Simulation summary

We ran r2SCAN meta-GGA on palmierite-type O8Sr3V2 and found that its cell volume per atom is 14 Å^3/atom. Experiment gives O8Sr3V2 (R-3m) a volume of 14.10 Å³/atom (diffraction).

We ran HSE06 hybrid DFT on paramontroseite VO2 (space group Pnma) (-1% biaxial strain in the (001) plane) and found that its cell volume per atom is 11 Å^3/atom. In the lab, unstrained VO2 (Pnma) shows a volume of 11.21 Å³/atom (diffraction).

When Ta2O5 (space group C2/m) is calculated with PET-OMAD-S+D3(BJ) (machine-learned potential), the cell volume per atom is 14 Å^3/atom. In experiments on Ta2O5 (Pmmm), the volume is 12.73 Å³/atom (diffraction).

When Cu3O (space group P-31m) (at 3 GPa) is calculated with vdW-DF-C09, the cell volume per atom is 10 Å^3/atom.

We ran r2SCAN meta-GGA on tetragonal MgSb4Si2Sn (space group I-4) (remark: doubtful: it relaxed to a cell whose proportions differ from the given one's by over 8%) and found that its cell volume per atom is 31 Å^3/atom.

When orthorhombic AgNiY (space group Imma) is calculated with MACE-MPA-0 (machine-learned potential), the cell volume per atom is 19 Å^3/atom.

We ran DFT (PBEsol) on hexagonal N2SSbZr4 (space group P-6m2) and found that its cell volume per atom is 16 Å^3/atom.

We ran vdW-DF3-opt1 on orthorhombic C4TiV3 (space group Cmmm) and found that its cell volume per atom is 9 Å^3/atom.

When monoclinic Ga3IrY2 (space group Cm) is calculated with DFT (PBEsol), the cell volume per atom is 19 Å^3/atom.

We ran HSE06 hybrid DFT on orthorhombic Nb11Os (space group Immm) (at 12 GPa) and found that its cell volume per atom is 16 Å^3/atom.

We ran r2SCAN meta-GGA on BaYPd2Ga2 (space group P-3m1) and found that its cell volume per atom is 23 Å^3/atom.

We ran PET-OMat-S (machine-learned potential) on tetragonal AlGa3Y4 (space group P4/mmm) and found that its cell volume per atom is 23 Å^3/atom.

When tetragonal Cd2CuGaS4 (space group I-4) is calculated with HSE12s, the cell volume per atom is 22 Å^3/atom.

We ran r2SCAN meta-GGA on FrInS2 (space group C2/c) and found that its cell volume per atom is 36 Å^3/atom.

We ran PET-OMAD-S (machine-learned potential) on cubic Be3HgTe4 (space group P-43m) (-3% biaxial strain in the (110) plane) and found that its cell volume per atom is 24 Å^3/atom.

When rhombohedral AlBGa2P4 (space group R3m) is calculated with r2SCAN0+SOC, the cell volume per atom is 18 Å^3/atom.

When tetragonal BCo2 (space group I4/mcm) is calculated with MS-B86bl, the cell volume per atom is 9 Å^3/atom. Experimentally, it has a volume of 8.85 Å³/atom (diffraction).

When Ti3GeO8 (space group C2/m) is calculated with r2SCAN meta-GGA, the cell volume per atom is 10 Å^3/atom.

We ran r2SCAN meta-GGA on rhombohedral AlAs2Ga2Sb5 (space group R3m) and found that its cell volume per atom is 30 Å^3/atom.

We ran r2SCAN meta-GGA on CsHF (space group C2/m) (-0.75% uniaxial strain along [100]) and found that its cell volume per atom is 23 Å^3/atom.

When CuAgGe2N2O2 (space group Pm) is calculated with mBEEF, the cell volume per atom is 14 Å^3/atom.

We ran PET-MAD-S 1.6 (machine-learned potential) on fcc Ir (space group Fm-3m) (+1.6% uniaxial strain along [110]) and found that its cell volume per atom is 14 Å^3/atom. As measured, unstrained Ir (Fm-3m) has a volume of 14.15 Å³/atom (diffraction).

We ran r2SCAN meta-GGA on cubic ErIr4Mn (space group F-43m) (remark: not the ground state) and found that its cell volume per atom is 17 Å^3/atom.

We ran HSE06 hybrid DFT on tetragonal B2La2N2NiPt (space group P-4m2) and found that its cell volume per atom is 14 Å^3/atom.